Computed values

We ran EAM (force field) on CoAgCu (space group P2_1/m, no. 11) and found that its frequency of the lowest Γ-point optical mode (negative values denote imaginary frequencies) is 69.74 cm^-1. When ordered Ga0.2Al0.8As (space group Cm, no. 8) is calculated with PBEsol, the V/N is 23 Å^3/atom. When NbRu2Al (space group P4/mmm) is calculated with PBE, the V/N is 15 Å^3/atom. When NbRu2Al (Fm-3m) is measured, the volume is 14.43 Å³/atom (diffraction). We ran PBEsol on the (11-20) surface of InGaPAs (space group P3m1) (8.1 Å film) and found that its ionization energy is 5.3 eV. When LaAl6 (space group P4/nbm, no. 125) is calculated with PBEsol, the near-Fermi-level density of states (DOS, window half-width ≈ 0.4 eV) is 0.285 states/eV per atom. When a (111)-oriented surface of L12 MnPt3 (11.2 Å film) is calculated with PW91, the spin polarization near the Fermi level is 6.69 % and the maximum site-projected spin moment is 4.067 μB. We ran LDA on a sheet of WSeTe (space group P63mc) (2 layers) and found that its calculated bandgap is 0.9 eV. When a sheet of TiCrCl6 is calculated with PBEsol, the length of lattice vector a is 6.097 angstrom, the mean distance to the closest neighbouring atom is 2.353 angstrom, the vertical distance between the top and bottom atoms is 2.701 angstrom and the avg. distance from Cl to its 2 NNs is 2.366 angstrom. We ran rev-vdW-DF2 on a sheet of alpha-SnSe (space group Pnma) (2 layers) and found that its ionization energy is 4.5 eV. In experiments on SnSe (orthorhombic (GeS-type, Pnma)), the ionisation energy is 4.92 eV ((100) face, XPS secondary cut-off). We ran r2SCAN on neutral antisite Sb on the Ru sublattice in TaRuSb (space group F-43m, no. 216) (24-atom cell) and found that its mean outward NN displacement Δr around the defect is 0.155 angstrom and its largest displacement magnitude among host-lattice atoms is 0.186 angstrom. We ran r2SCAN on the (11-20) surface of NiCu (space group P-6m2) (7.4 Å film) and found that its near-Fermi-level density of states (DOS, window half-width ≈ 0.2 eV) is 0.737 states/eV per atom, its spin polarization near the Fermi level is -46.63 % and its maximum site-projected spin moment is 0.718 μB. When a (11-20)-oriented surface of MgZr (space group R-3m, no. 166) (9.1 Å film) is calculated with r2SCAN, the surface energy is 1.4 J/m2. We ran r2SCAN on a neutral Mg vacancy in MgZnO2 (space group R3m) (28-atom cell) and found that its total spin magnetic moment of the cell is 2 μB and its maximum site-projected spin moment is 0.379 μB. When CrGeTe2 (space group P-3m1) is calculated with LDA (remark: doubtful: it includes the strain energy of another functional's geometry), the ΔH_f is 0.1 eV per atom. We ran PBE on Pd incorporated on the Li sublattice in LiAg3I4 (space group P-43m, no. 215) (1 in 4) (remark: doubtful) and found that its total spin magnetic moment of the cell is 1 μB. When a (001)-oriented surface of ZnSnO3 (zinc tin trioxide) (space group C2/m, no. 12) (22.9 Å film) is calculated with r2SCAN, the calculated bandgap is 2.0 eV. Experimentally, bulk ZnSnO3 (R-3) has a band gap of 3.7 eV (powder, optical absorption). We ran PBE+D3(BJ) on ordered WSe0.5Te1.5 (space group Pm, no. 6) and found that its near-Fermi-level density of states (DOS, window half-width ≈ 0.4 eV) is 0.290 states/eV per atom. When a (111)-cut slab of PtSn2 (about 11 Å thick, with Ru for the outermost Sn) is calculated with PBE, the net magnetization is 0.2 μ_B/atom. We ran PBEsol on Fe incorporated on the vanadium sublattice in Ta2VO6 (space group P4_2/mnm, no. 136) (1 in 4) (remark: not the ground state; doubtful) and found that its energy of substitution is 1.9 eV. When PbGa2O4 (space group Ama2, no. 40) is calculated with PBEsol, the length of lattice vector a is 8.565 angstrom, the length of lattice vector b is 9.368 angstrom, the cell parameter along the c axis is 5.253 angstrom, the density is 6.472 g/cc, the mean distance to the closest neighbouring atom is 1.905 angstrom and the avg. distance from Ga to its 4 NNs is 1.848 angstrom. In the lab, it shows a = 8.575, b = 9.424, c = 5.22 Å (diffraction, on the paper's own axes). When Ca4Si6BC (space group R3, no. 146) is calculated with PET-MAD-S 1.6 (machine-learned potential), the V/N is 18 Å^3/atom. We ran PBEsol on a (001)-oriented surface of Ti2VN3 (space group I4/mmm, no. 139) (12.5 Å film) and found that its calculated bandgap is 0.0 eV. When an atomically thin sheet of WS2 (tungsten disulphide) is calculated with HSEsol, the ionization energy is 6.1 eV. When I on a lattice site in Se (elemental selenium) (space group P3_121, no. 152) (1 in 27) is calculated with PBE+D3(BJ), the length of lattice vector a is 4.046 angstrom, the cell parameter along the c axis is 5.234 angstrom, the mean dopant-site bond length (CN = 2) is 2.831 angstrom and the relative variation of the volume per atom is 1.843 %. When the (100) surface of NbWMoSi6 (space group Fmm2) (9.1 Å film) is calculated with r2SCAN (remark: doubtful: it includes the strain energy of another functional's geometry), the surface energy is 2.2 J/m2. When a neutral Sb vacancy in La4BiSb (space group I4mm, no. 107) (30-atom cell, from the pure elements) is calculated with PBE+D3(BJ), the defect formation energy is 4.4 eV. When BaPbMoWO8 (space group I-4) is calculated with BLYP, the max. Γ phonon freq. (computed cell) is 882.7 cm^-1 and the formation energy referenced to the I-4 phases of Pb2MoWO8 and Ba2MoWO8 is 4.810 meV per atom. We ran r2SCAN on a neutral Si interstitial in CoNiSi4 (space group P-1) (36-atom cell) and found that its near-Fermi-level density of states (DOS, window half-width ≈ 0.4 eV) is 0.171 states/eV per atom. When the (001) surface of RuAl (space group P213) (4.8 Å film) is calculated with optB88-vdW (remark: doubtful: it includes the strain energy of another functional's geometry), the surface energy is 2.0 J/m2. When Al incorporated on the Ge sublattice (next to 2 S and 1 Se) in a sheet of ordered GeS0.5Se0.5 (25% Al) is calculated with LAK, the calculated largest spacing between adjacent energy levels near the Fermi level is 0.400 eV and the calculated gap between the highest occupied and lowest unoccupied levels is 0.400 eV. We ran PET-OMAD-S (machine-learned potential) on chalcopyrite silver aluminium telluride and found that its G_VRH is 16.31 GPa, its polycrystalline Young's modulus (Hill) is 43.90 GPa, its C11 is 62.76 GPa, its C12 is 40.91 GPa, its C13 is 40.55 GPa and its C33 is 58.17 GPa. We ran PBEsol on the (110) surface of Rh2CdSn (space group Fm-3m) (4.5 Å film) and found that its E_vac − E_F is 4.6 eV.